Calculated properties

Q: What does PET-OMAD-S+D3(BJ) (machine-learned potential) give for HfZrCl$_8$ [P2] (+3% equibiaxial strain in (001))?
A: The average volume per atom is 26.8 Å^3/atom.

Q: What does PBE give for SiC [P63mc]?
A: The average volume per atom is 10.5 Å^3/atom.
In experiments on SiC (R3m), the volume is 10.33 Å³/atom (diffraction).

Q: What does PBE+D3(BJ) give for TiPBr [P3m1] (-0.5% equibiaxial strain in (0001))?
A: The average volume per atom is 20.6 Å^3/atom.

Task: estimate the PBEsol result for YPtBi [P4$_2$/mmc].
Answer: average volume per atom 25.4 Å^3/atom

Task: estimate the PBEsol result for CoNi [P4/mmm] (+0.75% equibiaxial strain in (001)).
Answer: average volume per atom 10.4 Å^3/atom

Task: estimate the PBEsol result for GeSi$_7$C$_8$ [P3m1].
Answer: average volume per atom 10.5 Å^3/atom

Task: estimate the PET-MAD-S 1.6 (machine-learned potential) result for TiCrC$_2$ [R-3m] (+1.6% equibiaxial strain in (0001)).
Answer: average volume per atom 9.3 Å^3/atom

Q: What does PET-OMat-S+D3(BJ) (machine-learned potential) give for In5P2As3 [C2]?
A: The average volume per atom is 27.3 Å^3/atom.